DFT results

## monoclinic Rb4Ge(P2S6)2 [C2/c, no. 15]
r2SCAN+SOC results
r2SCAN band gap with spin-orbit coupling: 2.45 eV
lab value: Rb4Ge(P2S6)2 (monoclinic): band gap = 3.0 eV

## Sr2As2O7 [C2/m]
r2SCAN+SOC results
r2SCAN band gap with spin-orbit coupling: 4.32 eV

## triclinic Na2CuAuF8 [P-1, no. 2]
r2SCAN+SOC results
r2SCAN band gap with spin-orbit coupling: 1.34 eV

## gamma-P3N5 [Imm2, no. 44]
r2SCAN+SOC results
r2SCAN band gap with spin-orbit coupling: 3.22 eV
lab value: P3N5 (amorphous): optical gap = 5.1 eV (film, approximate value)

## rhombohedral ZrH2Se [R3m, no. 160]
r2SCAN+SOC results
r2SCAN band gap with spin-orbit coupling: 0.57 eV

## tetragonal Cs3HgH5 [I4/mcm, no. 140]
r2SCAN+SOC results
r2SCAN band gap with spin-orbit coupling: 3.13 eV

## triclinic YPS4 [P-1, no. 2]
r2SCAN+SOC results
r2SCAN band gap with spin-orbit coupling: 2.39 eV

## rhombohedral Sn3As2Te6 [R-3m, no. 166]
r2SCAN+SOC results
r2SCAN band gap with spin-orbit coupling: 0.00 eV

## hexagonal FrAs4O6Br [P6/mmm, no. 191]
r2SCAN+SOC results
r2SCAN band gap with spin-orbit coupling: 3.54 eV

## orthorhombic KCu2Br2Cl [Cmcm, no. 63]
r2SCAN+SOC results
r2SCAN band gap with spin-orbit coupling: 2.19 eV

## CsHPO3F [P-1]
r2SCAN+SOC results
r2SCAN band gap with spin-orbit coupling: 6.10 eV

## AgSb(PO4)2 [P-3]
r2SCAN+SOC results
r2SCAN band gap with spin-orbit coupling: 2.67 eV

## HgZn(AsO4)(OH) [Pnma]
r2SCAN+SOC results
r2SCAN band gap with spin-orbit coupling: 2.14 eV

## triclinic (C6H6O2)(C10H2N4) [P-1, no. 2]
r2SCAN+SOC results
r2SCAN band gap with spin-orbit coupling: 0.88 eV

## NaAsS2 [P21/c]
r2SCAN+SOC results
r2SCAN band gap with spin-orbit coupling: 1.55 eV
lab value: band gap = 2.23 eV

## Li3CaCuN2 [Imma]
r2SCAN+SOC results
r2SCAN band gap with spin-orbit coupling: 0.30 eV

## orthorhombic Bi3AlTe6 [Cmc2_1, no. 36]
r2SCAN+SOC results
r2SCAN band gap with spin-orbit coupling: 0.26 eV

## triclinic C10H10N2NaO4ReS2 [P-1, no. 2]
r2SCAN+SOC results
r2SCAN band gap with spin-orbit coupling: 2.69 eV

## monoclinic CaSO3 [P2_1/m, no. 11]
r2SCAN+SOC results
r2SCAN band gap with spin-orbit coupling: 4.73 eV

## triclinic C28H28N2O8 [P-1, no. 2]
r2SCAN+SOC results
r2SCAN band gap with spin-orbit coupling: 3.08 eV

## orthorhombic LiNO3·3H2O [Cmcm, no. 63]
r2SCAN+SOC results
r2SCAN band gap with spin-orbit coupling: 3.95 eV

## C13H9BF2N2S [Cc]
r2SCAN+SOC results
r2SCAN band gap with spin-orbit coupling: 1.83 eV

## C9H20N2O4 [P21]
r2SCAN+SOC results
r2SCAN band gap with spin-orbit coupling: 5.49 eV

## CaGe7N10 [Pc]
r2SCAN+SOC results
r2SCAN band gap with spin-orbit coupling: 2.75 eV